| Crystal | Symmetry | Case | experiment | Method | Remark | Result |
|---|---|---|---|---|---|---|
| Cs2HfI6 | Fm-3m | - | volume 43.46 Å³/atom (diffraction) | PET-MAD-S 1.6+D3(BJ) (machine-learned potential) | - | volume 42.8 Å³ per atom |
| Hf2ZrNbO8 | P-4m2 | +1.5% uniaxial strain along [110], other dimensions held | - | MACE-MPA-0 (machine-learned potential) | - | E_strain 3.657 meV per atom; σ_uniaxial (tensile > 0) 6.809 GPa |
| AlN | - | - | band gap 6.02 eV (wurtzite, 298 K) | HSEsol | - | calculated band gap 5.44 eV |
| NiAl3 | R-3m | +0.75% biaxial strain in the (0001) plane | - | CHGNet 0.3.0 (machine-learned potential) | - | volume 14.5 Å³ per atom |
| AlB2-type YB2 | P6/mmm | -0.75% uniaxial strain along [1-100] | - | GGA-PBEsol | without LO-TO splitting | highest-frequency Γ mode without LO–TO splitting 629 cm⁻¹ |
| trigonal WC₂SiO₈ | P3, no. 143 | - | - | GGA-PBEsol | doubtful: it includes the strain energy of another functional's geometry | ΔEf -1.32 eV/atom |
| orthorhombic ScAlO₃ | Imma, no. 74 | - | ScAlO3 (Pnma): longitudinal speed of sound 9.25 km/s (polycrystal, bulk density 4.15 g/cm3); ScAlO3 (perovskite, Pnma): shear modulus 140 GPa (isotropic aggregate), transverse speed of sound 5.72 km/s (isotropic aggregate) | MACE-MPA-0 (machine-learned potential) | - | Voigt–Reuss–Hill shear modulus 88.66 GPa; VRH Young's modulus 228.9 GPa; relative energy E_rel (reference: I4/mcm structure) -120.7 meV per atom; VRH Poisson's ratio 0.291; polycrystalline longitudinal elastic wave velocity vl 8.576 km/s; aggregate shear-wave velocity VS 4.655 km/s |
| orthorhombic HfZr₂TiO₈ | C222, no. 21 | ε_[100] = -2%, uniaxial | - | MACE-MPA-0 (machine-learned potential) | - | volume 14.0 Å³ per atom |
| ilmenite-type NiTiO₃ | - | - | ordered moment 2.2 μB (trigonal, for Ni, 4.2 K) | GGA-PBEsol | - | largest local spin magnetic moment μ_spin 1.538 μB |
| orthorhombic Sc₄Fe₂InAl | Pmmm, no. 47 | - | - | PET-OMat-S (machine-learned potential) | - | Voigt–Reuss–Hill shear modulus 46.89 GPa; VRH Young's modulus 119.4 GPa |
| rock-salt PbTe | - | ε_[111] = +1.5%, uniaxial | - | GFN1-xTB (tight binding) | - | E_strain 0.890 meV per atom; σ_uniaxial (tensile > 0) 0.634 GPa |
| orthorhombic ZrSeS | Imma, no. 74 | - | - | PET-OMat-S (machine-learned potential) | - | volume 25.3 Å³ per atom |
| anti-NiAs-type NbN | - | initial structure: NiAs type | - | r²SCAN | doubtful: it includes the strain energy of another functional's geometry | relative energy E_rel (reference: P63/mmc structure) 165.7 meV per atom |
| tetragonal YNbO₄ | P-4m2, no. 115 | P = 1.5 GPa | YNbO4 (C2/c): optical gap 4.4 eV (at an unstated temperature, from Tauc plots of transmittance, on a single crystal) | DFT-LDA | - | calculated lowest direct band-gap energy E_dir 2.179 eV |
| marcasite-type RuAs₂ | - | ε_[010] = +0.75%, uniaxial | - | PBE+SOC | - | E_strain 0.981 meV per atom; σ_uniaxial (tensile > 0) 2.433 GPa |
| MoSeS | C2/m | - | - | r2SCAN+rVV10 | doubtful | effective mass of electrons 0.60 m_e |
| tetra-auricupride (AuCu) | - | - | - | MS2 | doubtful | average Fermi velocity 11.05 10⁵ m/s |
| cubic TaNb₃ | Fm-3m, no. 225 | - | - | PET-OMat-S (machine-learned potential) | - | volume 18.3 Å³ per atom |
| GaAlO3 | R3m | - | - | GGA-PBEsol | - | B0 215 GPa |
| Sb2SSeI2 | Pmn21 | - | - | PBEsol+D3(BJ) | doubtful: the k-points may have missed a band edge, or a crossing of bands | effective mass of electrons 0.30 m_e |
| tetragonal K₂CdF₂Cl₂ | P4/mmm, no. 123 | - | - | rev-vdW-DF2 | - | volume 25.7 Å³ per atom |
| trigonal AlCu₂InO₄ | P-3m1, no. 164 | (0001) biaxial strain, ε = -2.4% | - | MACE-MPA-0+D3(BJ) (machine-learned potential) | without LO-TO splitting | highest-frequency Γ mode without LO–TO splitting 741 cm⁻¹ |
| monoclinic AuSbS₂ | C2/m, no. 12 | - | - | GGA-PBE | - | volume 22.0 Å³ per atom |
| tetragonal Ba₂TiSnO₆ | P4/mmm, no. 123 | (110) biaxial strain, ε = -1% | - | PET-MAD-S 1.6 (machine-learned potential) | - | E_strain 3.020 meV per atom; mean in-plane stress (negative in compression) -3.649 GPa |